Calculated properties

Formula & Space group & System & expt. & Functional & Remark & Result \\
\hline
ScMo$_2$B$_4$ & #71 & - & - & DFT-PBEsol & - & D(E) averaged from about 0.2 eV below to about 0.2 eV above E$_F$ 0.241 states/eV per atom; arithmetic mean of the Voigt and Reuss shear moduli 225.9 GPa; isotropic Young's modulus in the Voigt–Reuss–Hill (VRH) scheme 533.5 GPa; Poisson's ratio from the Hill-averaged bulk and shear moduli 0.180; speed of sound (longitudinal, polycrystalline) 9.254 km/s; transverse elastic wave velocity in the polycrystal 5.778 km/s \\
Hf$_2$TiRh$_3$Ni$_2$B & #38 & - & - & DFT-PBEsol & - & D(E) averaged from about 0.4 eV below to about 0.4 eV above E$_F$ 0.472 states/eV per atom; arithmetic mean of the Voigt and Reuss shear moduli 105.1 GPa; isotropic Young's modulus in the Voigt–Reuss–Hill (VRH) scheme 272.1 GPa; highest Γ-point phonon frequency of the simulation cell 515.3 cm-1; enthalpy of mixing ΔH$_{mix}$ from the P$\bar{6}$2m end members Hf$_3$Rh$_3$Ni$_2$B and Ti$_3$Rh$_3$Ni$_2$B 12.92 meV/atom; Poisson's ratio from the Hill-averaged bulk and shear moduli 0.294 \\
Si$_7$C & #121 & at 7.5 GPa & - & DFT-r2SCAN & - & lattice parameter a 5.076 angstrom; unit-cell edge length c 10.05 angstrom; mass density 2.675 g/cm^3; ⟨d$_{NN}$⟩ 2.055 angstrom; min. Si–1NN distance 1.908 angstrom; first-shell Si bond distance (max.) 2.351 angstrom \\
Pd3Sn4 & C2/m & - & - & DFT-r2SCAN & - & volume 21 Å³ per atom \\
Ti$_2$N$_2$S & #164 & using the Hf$_2$N$_2$S cell parameters & - & DFT-r2SCAN & - & ⟨d$_{NN}$⟩ 2.190 angstrom; average nearest-neighbor distance at the 4-coordinate Ti site 2.075 angstrom \\
Sc$_2$RhZn & #123 & - & - & DFT-r2SCAN & - & phonon resistivity ρ$_{ph}$ parallel to c at room temperature 13.94 μΩ-cm; electron-phonon coupling constant λ 0.303; 300 K electron mean free path 9.048 nm \\
BaLaAuTe3 & P21/m & - & - & DFT-PBEsol & without LO-TO splitting & maximum zone-center phonon frequency (no LO-TO splitting) 150 cm-1 \\
Ru$_3$Ir & #25 & - & - & DFT-r2SCAN & - & D(E) averaged from about 0.2 eV below to about 0.2 eV above E$_F$ 0.779 states/eV per atom; average Fermi velocity 6.050 10⁵ m/s; direction-averaged Drude plasma frequency 8.288 eV; (ρλ)_avg over directions 4.999 10⁻¹⁶ Ω m² \\
LaSc$_3$N$_4$ & #187 & - & - & SevenNet-0 (machine-learned potential) & - & E$_f$ -1.6 eV/atom \\
Mn$_2$FeNi & #25 & - & - & MEAM (force field) & - & arithmetic mean of the Voigt and Reuss shear moduli 47.46 GPa; isotropic Young's modulus in the Voigt–Reuss–Hill (VRH) scheme 129.2 GPa; Poisson's ratio from the Hill-averaged bulk and shear moduli 0.361; speed of sound (longitudinal, polycrystalline) 5.279 km/s; transverse elastic wave velocity in the polycrystal 2.464 km/s; θ$_D$ from elastic constants 361.6 K \\
ZnAlBO$_4$ & #82 & - & - & DFT-r2SCAN & - & effective mass of electrons 0.44 m0 \\
Ir$_2$Si & #225 & - & - & PET-OMat-S (machine-learned potential) & - & arithmetic mean of the Voigt and Reuss shear moduli 39.17 GPa; isotropic Young's modulus in the Voigt–Reuss–Hill (VRH) scheme 111.8 GPa; Poisson's ratio from the Hill-averaged bulk and shear moduli 0.426; speed of sound (longitudinal, polycrystalline) 4.492 km/s; transverse elastic wave velocity in the polycrystal 1.608 km/s; θ$_D$ from elastic constants 220.2 K \\
Cs$_4$ZnAsP & #160 & - & - & DFT-PBEsol & - & volume 42 Å³ per atom \\
Al$_5$C$_3$N & #186 & +0.5% uniaxial strain parallel to [11$\bar{2}$0] & - & DFT-PBEsol & - & frequency of the lowest Γ-point optical mode (negative values denote imaginary frequencies) 80.42 cm-1; direction-averaged optical dielectric constant 7.278; mean long-wavelength refractive index 2.698 \\
As$_2$O$_2$S & #15 & - & - & DFT-r2SCAN & doubtful: it relaxed to a cell whose proportions differ from the given one's by over 8%; without LO-TO splitting & maximum zone-center phonon frequency (no LO-TO splitting) 679 cm-1 \\
NbPd$_2$Al & #123 & - & - & DFT-r2SCAN & - & ρλ perpendicular to the c-axis 7.827 10⁻¹⁶ Ω m²; c-axis resistivity–mean free path product 14.51 10⁻¹⁶ Ω m² \\
Ti$_3$NbRu & #160 & - & - & DFT-HSE06 & - & volume 16 Å³ per atom \\
Ir4P4Te3S & R3 & +3% biaxial strain in the (0001) plane & - & HISS & - & frequency of the lowest Γ-point optical mode (negative values denote imaginary frequencies) 100.9 cm-1 \\
Hf$_3$SSe$_5$ & #156 & - & - & rVV10 & - & harmonic mean of the directional hole effective masses 0.263 m0; arithmetic mean of the Voigt and Reuss shear moduli 23.58 GPa; isotropic Young's modulus in the Voigt–Reuss–Hill (VRH) scheme 58.24 GPa; C$_{11}$ 116.7 GPa; C$_{12}$ 24.50 GPa \\
Zr2InN & R-3m & - & - & DFT-r2SCAN & - & E$_f$ -1.2 eV/atom \\
Hf$_3$Ni$_2$Ga & #123 & - & - & DFT-r2SCAN & - & E$_f$ -0.4 eV/atom \\
ZnTe & - & -0.8% uniaxial strain parallel to [111] & unstrained ZnTe (zinc blende, F-43m): highest zone-centre phonon 177 cm⁻¹ (single crystal, 300 K, off-resonance Raman) & DFT-r2SCAN & without LO-TO splitting & maximum zone-center phonon frequency (no LO-TO splitting) 179 cm-1 \\
ordered BaS$_{0.25}$Se$_{0.75}$ & #65 & -2.4% (100) biaxial strain & - & DFT-PBEsol & - & calculated E$_g$ 1.7 eV \\
GaB$_4$As$_5$ & #8 & - & - & DFT-r2SCAN & - & average nearest-neighbor distance at the 4-coordinate B site 2.103 angstrom \\